formula  space group  case  functional  remark  calculated band gap [eV]  lab value
WMo  P4/nmm  (100) surface, 11.1 Å film  optB86b-vdW  -  0.00  -
Co2NiIr2Al5  Cm  -  HSE06 hybrid DFT  -  0.00  -
Al2PrSi2  P-3m1, #164  -  BEEF-vdW  -  0.00  -
Al3CoRh2  P4/mmm, #123  (101)-oriented surface, thickness t = 11.1 Å  vdW-DF2  -  0.00  -
CuSiO3  Pmma, #51  -  HSE06+D3(BJ)  not the ground state  3.80  CuSiO3 (dehydrated dioptase, R-3): band gap = 3.52 eV (powder, 300 K, UV-VIS reflectance)
GaAl3BAs5  R3m  (11-20) surface, 3.9 Å film  HSEsol  -  2.23  -
Sn2CaS5  Pmmn, #59  -  HSE06+D3(BJ)  -  2.21  -
Ru3Ta  P63/mmc, #194  (0001)-oriented surface, thickness t = 6.5 Å  r2SCAN+D3(BJ)-ATM  -  0.00  -